Calculated properties

Within GLLB-SC, CdGa2N2O4Zn3 (space group P1, No. 1) (+1.5% uniaxial strain along [100]) is found to have a hole effective mass m_h* harmonically averaged over directions of 0.631 m0.
Within HSE06, AsPd2Te3 (space group P-3m1, No. 164) is found to have a mean density of states in a window of roughly ±0.4 eV centred on E_F of 0.330 states/eV per atom.
AlCaIrO6 (space group P-31c, No. 163) was studied in MS2 (remark: doubtful: it includes the strain energy of another functional's geometry), where its heat of formation equals -1.9 eV per atom.
Within PET-MAD-S 1.6 (machine-learned potential), BePb3S3Se (space group Pmmm) is found to have a lowest optical-branch frequency at the BZ center (negative for an imaginary mode) of -301.6 1/cm.
Mg3SSe2 (space group P3m1, No. 156) was studied in PBEsol (remark: without LO-TO splitting), where its top zone-centre optical mode equals 374 1/cm.
Within DD-r2SCANH, Al4AsPSb2 (space group I-42m, No. 121) is found to have a computed lowest direct bandgap of 1.743 eV.
Within SevenNet-l3i5+D3(BJ) (machine-learned potential), O6Pt2Sn (space group C2/m, No. 12) is found to have a K_0 of 67 GPa.
Within GFN1-xTB (tight binding), SnGe4Si7 (space group Cm) is found to have a K_0 of 76 GPa.
Within HSE06, AsO8Sc2V (space group I-4, No. 82) (-1% uniaxial strain along [001]) is found to have a unit-cell parameter a of 4.841 Å, a cell parameter along the c axis of 10.57 Å, a ρ of 4.608 g cm⁻³, an average nearest-neighbor distance ⟨d_NN⟩ of 1.791 Å, a shortest Sc–neighbor distance in the first coordination shell of 2.181 Å and a longest Sc bond length in the first coordination shell of 2.277 Å.
AgCuHgGeTe4 (space group I-4) (+0.8% uniaxial strain along [110]) was studied in HSE06, where its computed band gap E_g equals 0.2 eV.
Within LAK, AgBaBiSr (space group F-43m, No. 216) is found to have a heat of formation of -0.7 eV per atom.
Cd5Mg3Se6Te2 (space group R3m, No. 160) was studied in PET-MAD-S 1.6 (machine-learned potential), where its K_0 equals 45 GPa.
Mg2P4Sr3 (space group C2/m, No. 12) was studied in LDA, where its computed band gap E_g equals 0.0 eV.
Within HSE06, ordered GeTe0.5S1.5 (space group C2, No. 5) (+1% uniaxial strain along [010]) is found to have an average volume per atom of 28 Å3/atom.
Within HSE06, HKNaP (space group P3m1, No. 156) (-1.5% uniaxial strain along [11-20]) is found to have a computed band gap E_g of 1.8 eV.
Within mBEEF, ordered Mg0.75Hg0.25Se (space group Pmm2, No. 25) (on the lattice of Cd3HgSe4) is found to have an electron band mass of 0.22 m0.
Experiment gives CO2 (Pa-3) a volume of 14.82 Å³/atom (150 K, diffraction). Within LDA, CO2 (space group P42/mnm, No. 136) (started as P41212) is found to have an average volume per atom of 12 Å3/atom.
O6TiW2 (space group P-6m2, No. 187) was studied in TM (remark: doubtful: it includes the strain energy of another functional's geometry), where its heat of formation equals -2.1 eV per atom.
Within HSE06, KCd2InS4 (space group I-42m) is found to have a computed band gap E_g of 2.3 eV.
MoSnTe4 (space group Cmc21) was studied in r2SCAN+rVV10, where its net spin moment equals 0.2 Bohr magnetons per atom.
CdCs2HSb (space group P21/m, No. 11) (on the lattice of Cs2CdAsH) was studied in HSE06, where its electron band mass equals 0.52 m0.
Within PBEsol, Pt3V2 (space group Immm, No. 71) (-1.5% biaxial strain in the (100) plane) is found to have a mean density of states in a window of roughly ±0.2 eV centred on E_F of 0.819 states/eV per atom, an energy relative to the unstrained structure of 12.02 meV/atom and an average in-plane stress (σ_xx + σ_yy)/2 (tensile > 0) of -9.085 GPa.
Within evGW0@PBEsol, F5Na (space group I41/amd, No. 141) is found to have a computed lowest direct bandgap of 2.191 eV and a median ħω of optical transitions of 2.553 eV.
Al3In2P2Sb3 (space group R3m, No. 160) was studied in PET-MAD-S 1.6 (machine-learned potential), where its lowest optical-branch frequency at the BZ center (negative for an imaginary mode) equals 29.77 1/cm.
O5Sr2Y2 (space group P4/mmm, No. 123) (on the lattice of Sr2Sc2O5) was studied in HSE06, where its computed lowest direct bandgap equals 4.276 eV and its median ħω of optical transitions equals 10.33 eV.
Within r2SCAN, BiInPd4Sb2 (space group Cc, No. 9) is found to have a heat of formation of -0.4 eV per atom.
Within PET-OMAD-S (machine-learned potential), PdCuZn4 (space group C2/m) (remark: without LO-TO splitting) is found to have a top zone-centre optical mode of 216 1/cm.
Within AM05, Hf2NOZr6 (space group Fm-3m, No. 225) (+1% uniaxial strain along [110]) is found to have a mean density of states in a window of roughly ±0.2 eV centred on E_F of 0.798 states/eV per atom.
Within optPBE-vdW, Pt3Ag7 (space group Amm2) (remark: doubtful: it includes the strain energy of another functional's geometry) is found to have a heat of formation of 0.0 eV per atom.
Within optPBE-vdW, La2CoRu2Ni (space group C2/m) (on the lattice of La2IrRu2Ni) is found to have a computed band gap E_g of 0.0 eV.
Within r2SCAN+rVV10, MgZn2Cl6 (space group C2/m) is found to have a unit-cell parameter a of 15.52 Å, a lattice constant b of 3.565 Å, a cell parameter along the c axis of 7.131 Å, a ρ of 3.181 g cm⁻³, an average nearest-neighbor distance ⟨d_NN⟩ of 2.458 Å and an interaxial angle β in the conventional cell of 103.3 °.
Within r2SCAN, Na2Nb2SSe3 (space group P3m1, No. 156) (remark: without LO-TO splitting) is found to have a top zone-centre optical mode of 382 1/cm.